{"compound": "monoclinic aluminum niobate", "system": "(100) in-plane biaxial strain of +3%", "method": "PET-OMAD-S (machine-learned potential)", "atomic volume [Å³ per atom]": 12.2}
{"compound": "B1 lanthanum monotelluride", "method": "PET-MAD-S 1.6 (machine-learned potential)", "atomic volume [Å³ per atom]": 33.5, "measured": "volume = 32.91 Å³/atom (diffraction)"}